formula	space group	system	theory	remark	result	observed
Cd2HgZn3Te6	P3m1	neutral Te-on-Zn antisite (site 1 of 3), 36-atom cell	HSE06@PBE	-	calculated widest band gap in the vicinity of the Fermi level 0.943 eV; calculated HOMO-LUMO gap 0.943 eV	-
tetragonal GaInN2	P-4m2	-	HSE06@PBE	-	calculated widest band gap in the vicinity of the Fermi level 1.351 eV; calculated HOMO-LUMO gap 1.351 eV	In0.5Ga0.5N (alloy, wurtzite, P63mc): band gap 1.75 eV (film, 295 K, optical absorption)
wurtzite gallium nitride	-	-	DFT-LDA	-	calculated widest band gap in the vicinity of the Fermi level 1.951 eV; calculated HOMO-LUMO gap 1.951 eV	band gap 3.4 eV (wurtzite, optical)
monoclinic GaMgN4ScSn	Pm	at a (100) biaxial strain of +3.6%, indices referred to the ordered structure's axes	HSE	-	calculated widest band gap in the vicinity of the Fermi level 2.118 eV; calculated HOMO-LUMO gap 2.118 eV	-
Si3GeSn2	Imm2	-	RPBE	-	calculated widest band gap in the vicinity of the Fermi level 0.280 eV; calculated HOMO-LUMO gap 0.280 eV	-
CsI3	Pnma	-	HSE06@PBE	-	calculated widest band gap in the vicinity of the Fermi level 2.691 eV; calculated HOMO-LUMO gap 2.691 eV	band gap 1.79 eV (single crystal)
trigonal Ga2In2SSe3	P3m1	Cd replacing Ga (site 2 of 2), site fraction 1/8	PBE+D3(BJ)	doubtful: the moment doesn't fit the electron count, so bands are partly filled on this k-mesh	calculated widest band gap in the vicinity of the Fermi level 0.245 eV; calculated HOMO-LUMO gap 0.000 eV	-
rhombohedral GaInMgO4	R3m	-	DFT-LDA	-	calculated widest band gap in the vicinity of the Fermi level 2.258 eV; calculated HOMO-LUMO gap 2.258 eV	-
Al2TaNbO8	Pnc2	neutral Ta vacancy, 48-atom cell	GGA-PBE	-	calculated widest band gap in the vicinity of the Fermi level 1.853 eV; calculated HOMO-LUMO gap 0.099 eV	-
calcite-type gallium borate	-	neutral O vacancy, 40-atom host supercell	HSE06@PBE	-	calculated widest band gap in the vicinity of the Fermi level 4.049 eV; calculated HOMO-LUMO gap 4.049 eV	-
rhombohedral GaO6Sc3	R-3	neutral Sc vacancy (site 2 of 2), 40-atom host supercell	HSEsol	-	calculated widest band gap in the vicinity of the Fermi level 3.808 eV; calculated HOMO-LUMO gap 1.691 eV; cell spin magnetic moment 3 Bohr magnetons; highest spin magnetic moment among all atomic sites 0.736 Bohr magnetons	-
trigonal Ge3Si2Sn	P3m1	neutral Sn-on-Ge antisite (site 1 of 6), 48-atom host supercell	PBE0	doubtful	calculated widest band gap in the vicinity of the Fermi level 0.263 eV; calculated HOMO-LUMO gap 0.263 eV	-
Ge3Si7	C2	-	HSE06@PBE	-	calculated widest band gap in the vicinity of the Fermi level 1.140 eV; calculated HOMO-LUMO gap 1.140 eV	Si0.7Ge0.3 (alloy, amorphous): optical gap 1.55 eV (film, hydrogenated (a-Si1-xGex:H), glow discharge)
Zn2GeO4	I-42d	neutral Ge vacancy, 28-atom cell	GGA-PBE	-	calculated widest band gap in the vicinity of the Fermi level 1.407 eV; calculated HOMO-LUMO gap 0.217 eV	undoped Zn2GeO4 (R-3): band gap 4.68 eV
delafossite silver indium oxide	R-3m	-	r2SCAN+D3(BJ)	-	calculated widest band gap in the vicinity of the Fermi level 0.608 eV; calculated HOMO-LUMO gap 0.608 eV	optical gap 2.1 eV (from a Tauc plot, at an unstated temperature, by diffuse reflectance, on a powder)
monoclinic AlAsN2O	Cc	-	PBE0	-	calculated widest band gap in the vicinity of the Fermi level 5.576 eV; calculated HOMO-LUMO gap 5.576 eV	-
rhombohedral Ba2LaO6Sb	R-3	-	B3LYP	-	calculated widest band gap in the vicinity of the Fermi level 5.807 eV; calculated HOMO-LUMO gap 5.807 eV	-
epsilon-molybdenum trioxide	-	H replacing O (site 2 of 3), site fraction 1/24	r²SCAN	doubtful: the moment doesn't fit the electron count, so bands are partly filled on this k-mesh	calculated widest band gap in the vicinity of the Fermi level 0.557 eV; calculated HOMO-LUMO gap 0.000 eV	undoped MoO3 (Pnma): optical gap 3.05 eV (approximate)
monoclinic Bi2O10Se3	C2/c	neutral Se vacancy (4-fold site), 30-atom host supercell	HSE03	-	calculated widest band gap in the vicinity of the Fermi level 2.201 eV; calculated HOMO-LUMO gap 2.201 eV	-
orthorhombic GeO4Ti	Cmmm	In replacing Ge, 12.5% In-doped	GGA-PBEsol	-	calculated widest band gap in the vicinity of the Fermi level 1.284 eV; calculated HOMO-LUMO gap 0.000 eV	-
kyanite (Al2SiO5)	P-1	Ga substituting for Si (site 2 of 2), 1 in 4	rSCAN	-	calculated widest band gap in the vicinity of the Fermi level 5.690 eV; calculated HOMO-LUMO gap 0.137 eV	undoped Al2SiO5 (kyanite, P-1): band gap 9.4 eV (300 K, normal-incidence specular reflectance)
orthorhombic GaInP2	Pmn21	neutral P-on-In antisite, 32-atom simulation cell, -2.25% equibiaxial strain parallel to (001)	GGA-PBE	-	calculated widest band gap in the vicinity of the Fermi level 0.269 eV; calculated HOMO-LUMO gap 0.177 eV	GaInP2 (phase not stated): band gap 1.83 eV (p-type)
monoclinic GeO6Si2	C2	neutral O vacancy (site 1 of 3), 36-atom host supercell	HSE06@PBE	-	calculated widest band gap in the vicinity of the Fermi level 6.117 eV; calculated HOMO-LUMO gap 6.117 eV	-
trigonal GaIn3SSe3	P3m1	Si replacing In (site 2 of 3), site fraction 1/12	PBE+D3(BJ)	-	calculated widest band gap in the vicinity of the Fermi level 0.402 eV; calculated HOMO-LUMO gap 0.000 eV	-
trigonal GaN4Y3	P3m1	neutral N vacancy (site 3 of 4), 32-atom host supercell	HSEsol	-	calculated widest band gap in the vicinity of the Fermi level 0.454 eV; calculated HOMO-LUMO gap 0.000 eV	-
monoclinic AlAs2GaIn4P4	P2	-	HSE06@PBE	-	calculated widest band gap in the vicinity of the Fermi level 1.434 eV; calculated HOMO-LUMO gap 1.434 eV	-
WSSe	-	Sb substituting for S in a sheet, 1 in 12	revPBE	doubtful: the moment doesn't fit the electron count, so bands are partly filled on this k-mesh	calculated widest band gap in the vicinity of the Fermi level 1.522 eV; calculated HOMO-LUMO gap 0.000 eV	-
tetragonal BrIRb2	P4/mmm	Se replacing I, site fraction 1/8	HSE03	-	calculated widest band gap in the vicinity of the Fermi level 2.950 eV; calculated HOMO-LUMO gap 1.269 eV; cell spin magnetic moment 1 Bohr magnetons; highest spin magnetic moment among all atomic sites 0.513 Bohr magnetons	-
monoclinic Al3Ga2InN6	Cm	neutral N vacancy (site 3 of 6), 24-atom host supercell	GGA-PBE	-	calculated widest band gap in the vicinity of the Fermi level 1.652 eV; calculated HOMO-LUMO gap 0.000 eV	-
tetragonal bismuth oxyselenide	I4/mmm	P replacing Se, site fraction 1/5	r2SCANh	-	calculated widest band gap in the vicinity of the Fermi level 0.531 eV; calculated HOMO-LUMO gap 0.000 eV; highest spin magnetic moment among all atomic sites 0.497 Bohr magnetons	-
rhombohedral Li2O6PTa	R3	-	HSE06@PBE	-	calculated widest band gap in the vicinity of the Fermi level 5.548 eV; calculated HOMO-LUMO gap 5.548 eV	-
alpha-silicon nitride	-	neutral O interstitial, 28-atom host supercell	HSE06@PBE	-	calculated widest band gap in the vicinity of the Fermi level 5.559 eV; calculated HOMO-LUMO gap 5.559 eV	undoped Si3N4 (P31c): optical gap 5.6 eV (powder, diffuse reflectance edge)